RuMoGe2Si2 (Amm2) by DFT-PBE => cell volume per atom 14.4 Å^3/atom
Al7Ni (C2/m) by MACE-MPA-0 (machine-learned potential) => arithmetic mean of the Voigt and Reuss shear moduli 27.07 GPa, Hill Young's modulus EH 74.05 GPa, Poisson's ratio (Voigt–Reuss–Hill average) 0.368, longitudinal sound velocity vl (polycrystalline) 6.211 km s⁻¹, transverse elastic wave velocity in the polycrystal 2.838 km s⁻¹, elastic-constant Debye temperature TD 383.7 K
Au2LaSi2 (I4/mmm), -0.5% (001) biaxial strain by PET-MAD-S 1.6 (machine-learned potential) => cell volume per atom 19.4 Å^3/atom; vs lab value: unstrained Au2LaSi2 (I4/mmm): volume 19.15 Å³/atom (diffraction)
GeO4Sn (P-421m) by DFT (r2SCAN) => arithmetic mean of the Voigt and Reuss shear moduli 118.1 GPa, Hill Young's modulus EH 301.2 GPa, elastic stiffness c11 283.0 GPa, elastic stiffness c12 174.1 GPa, elastic stiffness c13 161.3 GPa, elastic stiffness c33 507.4 GPa
AlLaNbO6Pb (P42/mmc) by r²SCAN+rVV10 => cell volume per atom 12.1 Å^3/atom
Al2Cu (P4/mmm) by RPBE => theoretical band gap 0.00 eV; vs lab value: Al2Cu (Al2Cu type, I4/mcm): band gap 0 eV (a metal, no gap)
GeN8Si4Sn (Pm) by DFT-PBEsol => cell volume per atom 11.6 Å^3/atom
In2N7Sc5 (C2/m), C2/m chemical order, 33% hetero-pairs by DFT (r2SCAN) => ΔHf -1.52 eV per atom
H3Li2Na (P-3m1), uniaxially strained by -1% along [11-20] by DFT-PBE => cell volume per atom 10.0 Å^3/atom
fcc Ag, 6 GPa by PW91 => mean density of states in a window of roughly ±0.2 eV centred on EF 0.250 states/eV per atom, average Fermi velocity 14.72 10⁵ m/s
WMoO6, sheet, -2.4% uniaxial strain along a shortest lattice vector by DFT-PBE => E_strain 5.265 meV per atom, σ2D (uniaxial, tensile positive) -3.565 N/m
zinc-blende AsGa, +1.5% (110) biaxial strain by GFN1-xTB (tight binding) => E_strain 3.621 meV per atom, direction-averaged in-plane stress σip (positive for tension) 1.604 GPa